cubic FeBe [Pm-3m]; PBE; formation energy -0.1 eV/atom
trigonal BiTiSbO6 [P312]; r²SCAN+rVV10; magnetic moment 0.0 μB/atom
monoclinic Na2Mn(SO4)F2 [C2/c], element: Na; r2SCAN; energy above rivals once emptied of Na 24 meV per atom
AgI [Fm-3m]; HSEsol; formation energy -0.3 eV/atom [observed: AgI (phase not stated): formation enthalpy -0.32 eV/atom (298 K)]
orthorhombic Cs2CrTe2 [Ibam]; r2SCAN; formation energy -0.9 eV/atom
tetragonal Bi2OS2 [P4/nmm]; r²SCAN+D4; calculated band gap 1.1 eV [observed: band gap 0.99 eV (tetragonal layered, CeOBiS2 type, powder, diffuse reflectance)]
rhombohedral RbPrTe2 [R-3m]; PBE; density 4.91 g/cm³; energy above competing phases -114 meV/atom
trigonal LaMnOsO6 [P312]; r²SCAN+U; largest atomic moment 2.56 μB; magnetisation 0.00 T; lead of parallel spins over the best other order -22 meV per magnetic atom
monoclinic CoNbO4 [C2/m], non-spin-polarized; r²SCAN+U; volume 12 Å³/atom [observed: CoNbO4 (C2/m): volume 11.76 Å³/atom (diffraction)]
tetragonal LiZnPS4 [I-4]; HSE06; calculated least direct gap 4.29 eV
hexagonal CsAlO2 [P6_3mc]; PBE; calculated band gap 3.6 eV
orthorhombic GaIr3Se5 [Pmn2_1]; r²SCAN+rVV10; Young's modulus 201 GPa
hexagonal W3Re3Si2B [P-62m]; r2SCAN; magnetic moment 0.0 μB/atom
monoclinic LaFe3Ge [Cm]; r2SCAN; density 7.05 g/cm³; energy above competing phases 411 meV/atom; cohesive energy 4.33 eV/atom; states at Fermi level 0.54 per eV per atom
Cu3SiSe4 [I-42m]; PBE; calculated band gap 0.0 eV
orthorhombic RbBi2F7 [Pmmn]; r²SCAN+rVV10; formation energy -2.7 eV/atom
cubic La3Cu3Sb4 [I-43d]; PBE; density 7.47 g/cm³; energy above competing phases -37 meV/atom; cohesive energy 4.24 eV/atom
SrAg2SiS4 [I-42m]; r2SCAN; magnetic moment 0.0 μB/atom
LiNbO3-type MgTiO3 [R3c]; PBE; formation energy -2.9 eV/atom [observed: MgTiO3 (R-3): formation enthalpy -3.26 eV/atom (298 K, Kubaschewski's thermochemical tables)]
monoclinic MnSbO4 [P2_1/c]; r²SCAN+U; density 6.06 g/cm³; energy above competing phases 19 meV/atom
LiGe2ICl4 [C2]; rev-vdW-DF2; density 3.34 g/cm³
tetragonal Cs2NiPdF6 [P4/mmm]; r²SCAN+U; density 5.78 g/cm³; energy above competing phases 21 meV/atom
orthorhombic Hg2GeSiO6 [Pmn2_1]; r2SCAN; volume 15 Å³/atom
Li2Mg2Hf4Os3 [I4/mmm], no spin; r2SCAN; calculated band gap 0.0 eV
monoclinic Ca2Rh2PdSi [C2/m]; r2SCAN; magnetic moment 0.0 μB/atom
tetragonal NaCo4O8 [I4/m]; r2SCAN; formation energy -1.3 eV/atom
cubic Rb2Pb2S3 [I2_13]; r²SCAN+rVV10; shear modulus 2 GPa; Young's modulus 6 GPa
rhombohedral K2PtI6 [R-3]; HSE06; calculated least direct gap 1.58 eV [observed: K2PtI6 (P4/mnc): optical gap 1.36 eV (powder)]
monoclinic Pd2PtS6 [P2_1/c]; r²SCAN+rVV10; density 5.71 g/cm³; energy above competing phases 27 meV/atom; cohesive energy 4.07 eV/atom
trigonal RbAl(SO4)2 [P-3]; r²SCAN+rVV10; formation energy -2.1 eV/atom
monoclinic NiMnO(PO4) [C2/c]; r2SCAN; density 4.36 g/cm³; energy above competing phases -9 meV/atom; cohesive energy 5.23 eV/atom
LiNiVF7 [C2221]; r²SCAN+U; formation energy -2.8 eV/atom